Simulation summary

According to vdW-DF2, cubic bismuth germanate (Bi4Ge3O12) (space group #220) has a lattice parameter a of 10.861 Å. In the lab, it shows a = 10.524 Å (eulytite, 293 K, neutron diffraction).
At the BLYP level, monoclinic lithium zirconate (space group #15) shows a lattice parameter a of 5.637 Å, a cell length b of 9.081 Å, a unit-cell edge length c of 5.593 Å and a unit cell parameter beta of 114.97 °. When it is measured, a = 5.427, b = 9.031, c = 5.423 Å (powder X-ray diffraction, on the paper's own axes).
According to DFT (PBE), matlockite-type barium fluorochloride has a lattice parameter a of 4.432 Å and a unit-cell edge length c of 7.325 Å. Measurements on it find a = 4.416, c = 7.248 Å (diffraction).
At the r2SCAN meta-GGA level, zincblende indium arsenide shows a lattice parameter a of 6.109 Å. In experiments on it, a = 6.058 Å (298 K).
According to r2SCAN-L, KI (space group Fm-3m) (remark: without LO-TO splitting) has a highest Γ-point phonon frequency of 102 cm^-1. In the lab, KI (Fm-3m) shows a highest zone-centre phonon of 101 cm⁻¹ (film, far-infrared transmission).
According to BLYP, ilmenite-type magnesium titanate has a lattice parameter a of 5.128 Å and a unit-cell edge length c of 14.165 Å. As measured, it has a = 5.054, c = 13.898 Å (ilmenite, ceramic, hexagonal setting, X-ray diffraction).
At the DD-RSH-CAM with spin-orbit coupling level, baddeleyite-type hafnium oxide (r2SCAN-optimized structure) shows a theoretical energy band gap of 6.77 eV. Experiment gives it a band gap of 5.7 eV (monoclinic).
According to MS2, monoclinic lanthanum oxysulfate (La2O2(SO4)) (space group #15) has a ΔEf of -2.80 eV atom⁻¹.
At the LAK level, aragonite-type barium carbonate shows a ΔEf of -2.47 eV atom⁻¹. In experiments on BaCO3 (Pnma), the formation enthalpy is -2.5144 eV/atom (witherite).
According to r2SCANh, hexagonal close-packed terbium has a lattice parameter a of 3.636 Å and a unit-cell edge length c of 5.825 Å. As measured, it has a = 3.6, c = 5.69 Å (293 K).
At the HSE06 hybrid DFT level, beta-manganese monoboride shows a ΔEf of -0.11 eV atom⁻¹. Measurements on it find a formation enthalpy of -75.3 kJ/mol (298 K).
According to AM05, cubic perovskite potassium nickel trifluoride (remark: in its own antiferromagnetic order) has a magnetic moment of 0.00 μB/atom.
At the optB88-vdW level, weissbergite (thallium antimony sulfide) shows a ΔEf of -0.40 eV atom⁻¹.
According to r2SCAN+D4, rock-salt SrO (space group Fm-3m) has an atomic volume of 17.1 Å3/atom. When it is measured, the volume is 17.01 Å³/atom (diffraction).
At the MS2 level, tetragonal NdAlGe (space group #109) shows an atomic volume of 21.6 Å3/atom.
According to rev-vdW-DF2, hcp thulium (space group #194) (remark: 4f moments left out) has a magnetic moment of 0.00 μB/atom. Experiment gives Tm (P63/mmc) a saturation moment per atom of 7.14 μB (low-temperature saturation magnetization).
According to HSE06 hybrid DFT, wurtzite MgTe (space group P63mc) (on the r2SCAN+rVV10 structure) has a theoretical energy band gap of 3.38 eV. As measured, MgTe (P63mc) has a band gap of 3.49 eV (β, wurtzite, direct).
At the r2SCAN+D4 level, wüstite (iron(II) oxide) (remark: in its own antiferromagnetic order) shows a magnetic moment of 0.00 μB/atom.
According to G₀W₀@r2SCAN, plus r2SCAN's shift by spin-orbit coupling, orthorhombic Cs2Cd3Te4 (space group #72) (at the r2SCAN+rVV10 geometry) has a theoretical energy band gap of 2.76 eV. Experimentally, it has a band gap of 2.45 eV (direct).
According to r2SCAN meta-GGA, orthorhombic EuCdGeSe4 (space group #40) has a lattice parameter a of 10.770 Å, a cell length b of 10.653 Å and a unit-cell edge length c of 6.719 Å. As measured, it has a = 10.752, b = 10.627, c = 6.674 Å (293 K, X-ray diffraction, on the paper's own axes).
According to HSEsol, zircon-type yttrium chromate(V) (remark: in its own antiferromagnetic order) has a magnetic moment of 0.00 μB/atom.
At the r2SCAN meta-GGA level, InF3 (space group R-3c) shows a cohesive energy of 4.04 eV atom⁻¹. When it is measured, the cohesive energy is 4.31 eV per atom (heats of formation).
At the PBE0 level, tetragonal BaNd2ZnO5 (space group #140) shows a lattice parameter a of 6.762 Å and a unit-cell edge length c of 11.557 Å. Experimentally, it has a = 6.747, c = 11.537 Å.
At the an optimally tuned hybrid with spin-orbit coupling level, orthorhombic CsYZnSe3 (space group #63) (at the r2SCAN+rVV10 geometry) shows a theoretical energy band gap of 3.71 eV. In the lab, it shows a band gap of 2.41 eV (orthorhombic, single crystal, (010) face).
At the r2SCANh level, C14 YOs2 (space group P63/mmc) shows an atomic volume of 17.8 Å3/atom.
According to HSE06+D3, demicheleite-(Cl) (bismuth sulfochloride) has a lattice parameter a of 7.673 Å, a cell length b of 3.953 Å and a unit-cell edge length c of 9.676 Å. Experimentally, it has a = 7.75, b = 3.994, c = 9.976 Å (powder X-ray diffraction, on the paper's own axes).
At the BEEF-vdW level, Na3Li(SO4)2·6H2O (space group R3c) shows a lattice parameter a of 8.590 Å and a unit-cell edge length c of 30.803 Å. As measured, Na3Li(SO4)2·6H2O (R3c) has a = 8.44, c = 30.19 Å.
According to MACE-MPA-0 (a learned potential that was trained on PBE), at its own relaxed structure and not DFT's, full-Heusler Co2TiSn has an atomic volume of 13.9 Å3/atom. Measurements on it find a volume of 13.96 Å³/atom (diffraction).
At the RPBE level, triclinic CsCuS6 (space group #2) (remark: it relaxed far from the starting structure) shows a ΔEf of -0.30 eV atom⁻¹.
According to BEEF-vdW, HoMnO3 (space group P63cm) has an elastic tensor component C33 of 298 GPa, an elastic tensor component C44 of 90.3 GPa and an elastic tensor component C66 of 54.6 GPa.
According to r2SCAN0, sulvanite Cu3VS4 (space group #215) (remark: the highest polar mode's) has a transverse optical phonon frequency at the Γ point of 472 cm^-1.
According to DD-RSH-CAM with spin-orbit coupling, AgTaO3 (space group R3c) (on the r2SCAN structure) has a theoretical smallest direct band-gap energy Eg,dir of 4.28 eV.